With SevenNet-l3i5 (machine-learned potential), we obtain for wurtzite MnTe (space group P63mc) (remark: not the ground state) an atomic volume of 33.0 Å3/atom. In experiments on MnTe (P63/mmc), the volume is 25.25 Å³/atom (diffraction).
Calculations on Cr3Pt3Au2 (space group Cmmm, orthorhombic) with PET-OMat-S (machine-learned potential) (remark: not the ground state) yield an atomic volume of 15.7 Å3/atom.
With r2SCAN, we obtain for Cd2Zn4S2TeSe3 (space group C2, monoclinic) an atomic volume of 22.0 Å3/atom.
Calculations on Ca3EuBi2Sb4 (space group Cm) with PBEsol yield an atomic volume of 29.6 Å3/atom.
With rigid-ion Morse (force field), we obtain for Li2ZnGeO4 (space group Pmn21) an atomic volume of 10.9 Å3/atom.
Calculations on Ti4TaAl5 (space group P4/mmm, tetragonal) with r2SCAN yield an atomic volume of 16.1 Å3/atom.
Calculations on ordered ZnW0.5Mo0.5N2 (space group P-6m2, hexagonal) with PET-OMat-S (machine-learned potential) yield an atomic volume of 10.1 Å3/atom.
Calculations on ZrSc3Co8Al4 (space group Pm-3m, cubic) with MACE-MPA-0 (machine-learned potential) yield an atomic volume of 13.6 Å3/atom.
Calculations on BaMo2O6 (space group C2/m, monoclinic) with PBEsol yield an atomic volume of 14.8 Å3/atom.
Calculations on InAsF6 (space group R-3) with r2SCAN yield an atomic volume of 15.1 Å3/atom.
With PET-OMat-S (machine-learned potential), we obtain for Hf6In2N (space group Fm-3m, cubic) an atomic volume of 19.7 Å3/atom.
With r2SCAN, we obtain for ordered Ta1.5Nb1.5Pd (space group R32, rhombohedral) an atomic volume of 17.3 Å3/atom.
With r2SCAN, we obtain for SrSiAs2 (space group I-42d, tetragonal) an atomic volume of 25.5 Å3/atom.
With r2SCAN, we obtain for CsPbI2Br (space group Cmc2_1, orthorhombic) an atomic volume of 44.0 Å3/atom. When CsPbI2Br (P21/m) is measured, the volume is 48.16 Å³/atom (295 K, diffraction).
Calculations on Cs2SnCl2At2 (space group I4/mmm, tetragonal) with r²SCAN+D3(BJ)-ATM yield an atomic volume of 43.3 Å3/atom.
With vdW-DF-C09, we obtain for Cu2Al4AsPSe4 (space group C222, orthorhombic) an atomic volume of 22.0 Å3/atom.
With PBEsol, we obtain for Y2BiSbO8 (space group Cmmm, orthorhombic) an atomic volume of 13.8 Å3/atom.
Calculations on W4Ru3Ni (space group Fmmm, orthorhombic) with r2SCAN yield an atomic volume of 14.4 Å3/atom.
With PBEsol, we obtain for Cd2Al8Sb2AsP5Se2 (space group Pm, monoclinic) an atomic volume of 23.6 Å3/atom.
Calculations on Sc3Zr (space group P-6m2) with PET-OMAD-S (machine-learned potential) yield an atomic volume of 23.2 Å3/atom.
With HISS, we obtain for NaLi3NpO5 (space group Cm, monoclinic) an atomic volume of 10.5 Å3/atom.
Calculations on BaCaLa (space group P4/nmm, tetragonal) with PBEsol yield an atomic volume of 43.5 Å3/atom.
With PET-OMat-S (machine-learned potential), we obtain for KMg2Zn2Bi3 (space group R-3m, rhombohedral) an atomic volume of 31.4 Å3/atom.
With PBEsol, we obtain for Sr2Cu2HfSe5 (space group C2/m, monoclinic) an atomic volume of 22.4 Å3/atom.